C5 Mo2 Si3 (No. 160)
functional: DFT-PBEsol
DOS within ~0.2 eV of E_F: 0.367 states/eV per atom

Ni-Au-Cu-Sn compound Ni4AuCuSn2 (No. 38)
functional: DFT-r2SCAN
calculated electronic band gap: 0.00 eV

NbWIr2 (Pmmm)
functional: SevenNet-0 (machine-learned potential)
remark: without LO-TO splitting
maximum zone-center phonon frequency (no LO-TO splitting): 148 cm⁻¹

calcium hexafluorozirconate (No. 12)
functional: DFT-r2SCAN
calculated electronic band gap: 7.70 eV

Be1 Hg3 Se1 Te3 (No. 160)
functional: revTPSS
remark: doubtful: it includes the strain energy of another functional's geometry
formation enthalpy: -0.11 eV per atom

Mg4ZnO5 (magnesium zinc oxide) (No. 71), -2% (010) biaxial strain
functional: rigid-ion Morse (force field)
average volume per atom: 9.2 Å3/atom

Al5 As3 P2 (No. 8)
functional: WC
remark: doubtful: it includes the strain energy of another functional's geometry
formation enthalpy: -0.52 eV per atom

titanium arsenide (No. 187)
functional: DFT-r2SCAN
calculated electronic band gap: 0.00 eV
experimental value: TiAs (P63/mmc): band gap = 0 eV (metallic, no gap)

Ta-Al compound Ta2Al3 (No. 83)
functional: DFT-PBEsol
DOS within ~0.2 eV of E_F: 0.449 states/eV per atom

MoWO5 (molybdenum tungsten oxide) (No. 107)
functional: DFT-PBEsol
average volume per atom: 17.5 Å3/atom

Ba3Ca4O7 (barium calcium oxide) (No. 71)
functional: rigid-ion Morse (force field)
average volume per atom: 16.6 Å3/atom

B1 Ga1 S4 Sr1 (No. 125)
functional: MACE-MPA-0 (machine-learned potential)
lowest zone-centre optic mode frequency (negative when imaginary): 52.20 cm⁻¹

La2Pd2GaAs (lanthanum palladium gallium arsenide) (No. 187)
functional: LAK
remark: doubtful: it includes the strain energy of another functional's geometry
formation enthalpy: -1.04 eV per atom

AgAuI2 (silver gold iodide) (No. 194)
functional: DFT-r2SCAN
formation enthalpy: -0.23 eV per atom

Ba2LaTaO6 (R-3)
functional: DFT-HSE06
remark: without LO-TO splitting
maximum zone-center phonon frequency (no LO-TO splitting): 795 cm⁻¹

CoRu3 (C2/m)
functional: HSE12s
average volume per atom: 12.5 Å3/atom

Pd-Rh-Co compound Pd3RhCo6 (No. 38)
functional: DFT-PBEsol
magnetization M: 1.22 μB/atom

Rh-Cu-Al compound Rh2CuAl3 (No. 123)
functional: DFT-r2SCAN
calculated electronic band gap: 0.00 eV

antimony tribromide (No. 2), at 2 gigapascals
functional: evGW0@r²SCAN
calculated electronic band gap: 3.11 eV

SrTl2Sb2 (strontium thallium antimonide) (No. 166)
functional: PET-OMat-S (machine-learned potential)
remark: without LO-TO splitting
maximum zone-center phonon frequency (no LO-TO splitting): 123 cm⁻¹

Hf1 Nb1 Se3 Te1 (No. 156)
functional: r²SCAN+rVV10
formation enthalpy: -1.06 eV per atom

NiAs-type MgSe (P63/mmc), -0.75% biaxial strain in the (0001) plane
functional: PET-OMAD-S+D3(BJ) (machine-learned potential)
isotropic average of the lattice thermal conductivity tensor at 300 K: 7.251 W/(m K)
lattice thermal conductivity κ_⊥ (normal to c) at 300 K: 6.399 W/(m K)
c-axis κ_lat at 300 K: 8.954 W/(m K)
isotropic average of the lattice thermal conductivity tensor at 300 K in the absence of isotopic disorder: 7.538 W/(m K)

FeCo2AlC (iron cobalt aluminum carbide) (No. 123), +1% (100) biaxial strain
functional: DFT-HSE06
remark: doubtful: the reference from which the result counts may be unsound
elastic strain energy: -28.46 meV atom⁻¹
mean biaxial stress (tension positive): 0.944 GPa

Zn3Sc2O6 (zinc scandium oxide) (No. 160)
functional: DFT-PBEsol
lowest zone-centre optic mode frequency (negative when imaginary): 61.84 cm⁻¹
ε_∞ (isotropic average): 4.545
isotropic average of the lattice thermal conductivity tensor at 300 K: 9.680 W/(m K)
lattice thermal conductivity κ_⊥ (normal to c) at 300 K: 11.59 W/(m K)
isotropic average of the lattice thermal conductivity tensor at 300 K in the absence of isotopic disorder: 9.939 W/(m K)
isotropically averaged refractive index n(λ → ∞): 2.132